DFT results

| Compound | Symmetry | Case | Functional | Remark | Result | measured |
|---|---|---|---|---|---|---|
| NbWSSe3 | P3m1 | -0.5% (0001) biaxial strain | LDA | - | density of states within about 0.2 eV of the Fermi level 0.463 states/eV per atom | - |
| cubic Li3Bi | Fm-3m | - | PBE0@PBE | - | theoretical band gap 1.45 eV | band gap = 0.7 eV (thermal gap) |
| CoCuSi4 | R-3m | +3% (0001) biaxial strain | BLYP | - | density of states within about 0.2 eV of the Fermi level 0.338 states/eV per atom; energy relative to the unstrained cell 14.73 meV/atom; mean in-plane stress, positive in tension 5.015 GPa | - |
| GeSi5 | Cm | - | r²SCAN | - | volume 22.0 Å³ per atom | - |
| Ti2V3Mo3 | Pmm2 | - | PBEsol | - | density of states within about 0.2 eV of the Fermi level 1.225 states/eV per atom | - |
| In4GaPAs4 | R3m | uniaxially strained by +1.2% along [0001] | PET-OMat-S (machine-learned potential) | - | energy relative to the unstrained cell 1.201 meV/atom; uniaxial stress, positive in tension 1.121 GPa | - |
| Sc2In3GaN6 | Cm | - | PBEsol | - | shortest distance from N to its first shell of neighbours 2.137 Å; longest distance from N to its first shell of neighbours 2.423 Å | - |
| Ni5Te8 | C2/m | - | LDA | doubtful: it includes the strain energy of another functional's geometry | formation energy -0.19 eV per atom | - |
| GeCO4 | Cc | - | LDA | doubtful: it includes the strain energy of another functional's geometry | formation energy -1.49 eV per atom | - |
| 8H-ZnS | P63mc | - | r²SCAN | - | mean electron effective mass 0.20 electron masses | ZnS (phase not stated): electron mass = 0.28 m_e (300 K) |
| YAgOS | I-4m2 | at 6 GPa | PBE | - | change in volume -6.461 % | - |
| NaTlSb2Se4 | C2/m | +2% uniaxial strain along [001], other dimensions held | PBEsol | - | energy relative to the unstrained cell 2.220 meV/atom; uniaxial stress, positive in tension 1.367 GPa | - |
| SrCaTi2O6 | I-42m | +0.8% (001) biaxial strain | PBEsol | - | lattice constant a 5.456 Å; lattice constant c 7.773 Å; density 4.585 g/cm³; mean distance to the nearest neighbour 2.063 Å; shortest distance from O to its first shell of neighbours 1.943 Å; longest distance from O to its first shell of neighbours 1.961 Å | - |
| MnNbSi2 | P21 | - | AM05 | - | density of states within about 0.2 eV of the Fermi level 0.705 states/eV per atom; spin polarisation near the Fermi level -4.43 %; largest spin moment on one atom 0.921 μB | - |
| hexagonal WSi2 | - | +1.6% (0001) biaxial strain | PBE | - | strain normal to the (0001) plane -1.074 % | - |
| D022 VAl3 | I4/mmm | +1.2% (001) biaxial strain | r2SCAN+rVV10 | - | volume 14.6 Å³ per atom | - |
| ordered Sn0.25Ge0.75Se | C2/m | ε_biax = +1% in the (001) plane, all other strains zero | r²SCAN | - | theoretical band gap 0.00 eV | - |
| AlB7P8 | Imm2 | at 1 GPa | optB88-vdW | - | density of states within about 0.4 eV of the Fermi level 0.048 states/eV per atom | - |
| BN | P-6m2 | - | PET-OMAD-S (machine-learned potential) | - | volume 5.8 Å³ per atom | BN (F-43m): volume = 5.91 Å³/atom (diffraction) |
| Au5CoSn6 | P-3m1 | - | SevenNet-0 (machine-learned potential) | without LO-TO splitting | highest zone-center phonon frequency 195 cm⁻¹ | - |
| ilmenite TiFeO3 | R-3 | - | revTPSS | - | density of states within about 0.2 eV of the Fermi level 0.312 states/eV per atom; spin polarisation near the Fermi level -100 %; largest spin moment on one atom 3.602 μB | ordered moment = 4 μB (for Fe, approximate, neutron diffraction) |
| HfSnS4 | P-3m1 | - | r2SCAN+D3(BJ) | - | lattice constant a 3.638 Å; lattice constant c 11.81 Å; density 5.218 g/cm³; mean distance to the nearest neighbour 2.551 Å; shortest distance from S to its first shell of neighbours 2.538 Å; longest distance from S to its first shell of neighbours 2.563 Å | - |
| Ga3Al3P4As2 | Pmm2 | +1% uniaxial strain along [010] | PBEsol+D3(BJ) | - | theoretical smallest direct gap 1.331 eV | - |
| FeNi7 | Cmmm | - | EAM (force field) | - | volume 11.0 Å³ per atom | - |